Simulation summary

## tetragonal Ru2Ga3 intermetallic in I4/mmm
HISS results
atomic volume: 13.5 Å^3/atom

## monoclinic S2Sn2Te in C2/m
r²SCAN+rVV10 results
atomic volume: 26.1 Å^3/atom

## tetragonal TaNbCuNi intermetallic in P4mm
AM05 results
atomic volume: 14.3 Å^3/atom

## rock-salt OSr in Fm-3m, at 12 GPa
PET-OMat-S (machine-learned potential) results
atomic volume: 15.8 Å^3/atom
experimental value: OSr (Fm-3m) at ambient pressure: volume = 17.19 Å³/atom (298 K, diffraction)

## monoclinic barium strontium calcium oxide Ba2Sr2CaO5 in Cm
HSE06 results
atomic volume: 18.1 Å^3/atom

## orthorhombic hafnium ruthenium nitride Hf2RuN3 in Immm
r²SCAN results
atomic volume: 11.1 Å^3/atom

## Sc3Hf2AlRh6 in Immm, -3.6% biaxial strain in the (010) plane
r²SCAN+SOC results
atomic volume: 16.1 Å^3/atom

## SrY2P in R-3m
r²SCAN results
atomic volume: 34.1 Å^3/atom

## rhombohedral lutetium niobium oxide Lu6NbO12 in R-3
MS-PBEl results
atomic volume: 13.0 Å^3/atom

## zinc-blende CdTe, +2% biaxial strain in the (111) plane
Stillinger-Weber (force field) results
atomic volume: 34.8 Å^3/atom
experimental value: unstrained CdTe (F-43m): volume = 34.01 Å³/atom (diffraction)

## tetragonal Al3As2N in I-4m2, at 8 GPa
r²SCAN results
atomic volume: 16.5 Å^3/atom

## monoclinic S2SeTeZn4 in Pm
r²SCAN results
atomic volume: 22.5 Å^3/atom

## post-perovskite MgGeO3 in Cmcm
revPBE0 results
atomic volume: 9.2 Å^3/atom
experimental value: MgGeO3 (C2/c): volume = 10.88 Å³/atom (293 K, diffraction)

## tetragonal tin lead silicide SnPb5Si2 in I-4
r²SCAN results
atomic volume: 34.7 Å^3/atom

## CaTe in P63/mmc
AM05 results
atomic volume: 32.1 Å^3/atom
experimental value: CaTe (Fm-3m): volume = 31.93 Å³/atom (diffraction)

## tetragonal indium aluminum phosphide InAlP2 in I-42d, -3% biaxial strain in the (001) plane
r²SCAN results
atomic volume: 22.2 Å^3/atom

## trigonal barium hafnium vanadium oxide BaHfV2O8 in P-3m1
r²SCAN results
atomic volume: 16.5 Å^3/atom

## monoclinic BiSSb3SeTe4 in Cm
SevenNet-0+D3(BJ) (machine-learned potential) results
atomic volume: 29.8 Å^3/atom

## WCo5 in P-62m
PBEsol results
atomic volume: 10.9 Å^3/atom

## trigonal hafnium zirconium arsenide Hf2Zr2As in P-3m1
r²SCAN+rVV10 results
atomic volume: 22.0 Å^3/atom

## monoclinic HRbS in P2_1/m, +1.5% biaxial strain in the (010) plane
r²SCAN results
atomic volume: 27.0 Å^3/atom

## tetragonal Ge3Mo8Si in P422
r²SCAN results
atomic volume: 15.1 Å^3/atom

## orthorhombic niobium tantalum boride NbTaB2 in Pmc2_1
PET-OMat-S (machine-learned potential) results
atomic volume: 11.5 Å^3/atom

## B1 ScSe, -0.75% biaxial strain in the (110) plane
r²SCAN-L results
atomic volume: 20.2 Å^3/atom
experimental value: unstrained ScSe (Fm-3m): volume = 20.09 Å³/atom (diffraction)

## TiMo3S2Se6 in P3m1, -3% biaxial strain in the (0001) plane
r²SCAN+D3(BJ) results
atomic volume: 19.2 Å^3/atom

## rutile O2Sn in P4_2/mnm, -1.2% uniaxial strain along [100]
PET-OMat-S+D3(BJ) (machine-learned potential) results
atomic volume: 12.4 Å^3/atom
experimental value: unstrained O2Sn (P42/mnm): volume = 11.92 Å³/atom (diffraction)

## TaPt2 in Cmcm
PBEsol results
atomic volume: 15.9 Å^3/atom
experimental value: volume = 15.90 Å³/atom (diffraction)

## Zr4AgGa in I422
HSE06 results
atomic volume: 20.8 Å^3/atom

## tetragonal InNi2Pt2Sc2Zn in P-4m2
optPBE-vdW results
atomic volume: 16.2 Å^3/atom

## sphalerite TeZn, +1.5% biaxial strain in the (111) plane
MS2 results
atomic volume: 28.4 Å^3/atom
experimental value: unstrained TeZn (F-43m): volume = 28.22 Å³/atom (diffraction)

## Hf4AgC2S in P-6m2
r²SCAN results
atomic volume: 15.8 Å^3/atom

## LiCuGa2Se4 in I-42m
r²SCAN+D3(BJ)-ATM results
atomic volume: 22.0 Å^3/atom